compound  symmetry  case  theory  average volume per atom [Å3/atom]  experiment
TiRuGe  P6$_{3}$/mmc  -  PET-OMAD-S (machine-learned potential)  14.2  -
Cu$_{3}$S$_{2}$  R32  -  PBEsol  14.6  -
RuRh3  P4/mmm  -  PBEsol  13.5  -
NbMo6  R-3m  -  r2SCAN+SOC  15.9  -
SrPtAs$_{2}$  P2/m  -  optB88-vdW  23.8  -
MgSr2Al7  P-4m2  -  r²SCAN  22.8  -
Hg$_{2}$InAlI$_{4}$  P1  (001) biaxial strain, ε = +0.75%  LDA  34.9  -
CdBe$_{2}$STe$_{2}$  C222  -  HSE06  21.1  -
Zn$_{3}$CdSe$_{4}$  Amm2  -  HSE06  25.8  -
cubic GaN  -  uniaxial strain ε = +1.5% along [111]  MS-B86bl  11.6  unstrained GaN (P63mc): volume = 11.52 Å³/atom (diffraction)
Y3Zn2Al  P4/mmm  -  HSE06  23.2  -
GeSn$_{9}$  R3m  (0001) biaxial strain, ε = +3%  PBEsol  35.1  -
MgScB$_{4}$  Pmmm  m/n superlattice, m = 1, n = 1  mBEEF  9.7  -
MgCd$_{3}$S$_{4}$  P$\bar{4}$3m  (001) biaxial strain, ε = -0.8%  PET-OMat-S (machine-learned potential)  25.2  -
Ba2Sr2Ti2Te7Se  P1  -  r²SCAN  36.7  -
Ca2AuCuP2  P-6m2  -  PBEsol  19.2  -
La$_{2}$TaNb$_{3}$Co$_{4}$  C222  -  HSEsol+SOC  18.2  -
CaAg$_{2}$SiSTe$_{3}$  Cm  -  PBEsol  28.0  -
tetradymite (Bi$_{2}$Te$_{2}$S)  R$\bar{3}$m  uniaxial strain ε = -3% along [11$\bar{2}$0]  LDA  29.9  unstrained Bi2Te2S (R-3m): volume = 32.29 Å³/atom (diffraction)
beta-MoGe$_{2}$  -  uniaxial strain ε = -1.2% along [100]  PBEsol  14.7  unstrained MoGe2 (Pnma): volume = 15.65 Å³/atom (diffraction)
chalcopyrite CdGeP2  I-42d  -3% biaxial strain in the (110) plane  LDA  21.0  unstrained CdGeP2 (I-42d): volume = 22.15 Å³/atom (diffraction)
ZrNbSn  I4/mmm  (110) biaxial strain, ε = +1%  PBEsol  21.0  -
Ba$_{4}$HfSnO$_{8}$  Cmmm  -  PBEsol  16.2  -
CaMgTe$_{2}$  P$\bar{4}$m2  -  PBEsol  38.0  -
VIr3  Pm-3m  -  LDA  13.4  volume = 13.83 Å³/atom (diffraction)
TiIrCu2  P4/mmm  -  r²SCAN  13.2  -
InBr$_{3}$  C2/m  -  rVV10  31.6  volume = 30.33 Å³/atom (diffraction)
TaIrSi$_{2}$  Pmc2$_{1}$  -  MS2  14.4  -
VPd  P2/m  -  HSE06  13.7  -
ZnHgS$_{2}$  Pmn2$_{1}$  (001) biaxial strain, ε = +1.5%  Stillinger-Weber (force field)  24.8  -
ZrMnCoGe  F$\bar{4}$3m  -  HSE06  13.4  -
Ti5Al  Cmmm  -  HSE06  16.8  -